First-principles data

According to DFT (PBE), O<sub>i</sub>[0] in β-Y<sub>2</sub>Si<sub>2</sub>O<sub>7</sub> (simulation box of 33 atoms) has a max. displacement of host atoms of 0.462 Å.

According to HSE06@PBE, zircon-type LuPO4 (I41/amd) has a computed bandgap of 8.03 eV. Measurements on it find an optical gap of 8.6 eV (host exciton creation energy).

At the revPBE level, As substituting for C in In2CS (R3m) (14.3% As) shows a computed energy separation between the highest filled and lowest empty states of 0.000 eV.

According to DFT (PBE), NbPt2 (Immm) has an electronic density of states near the Fermi level (within about 0.2 eV) of 0.561 states/eV per atom and a mean Fermi velocity ⟨v<sub>F</sub>⟩ of 6.035 10⁵ m/s.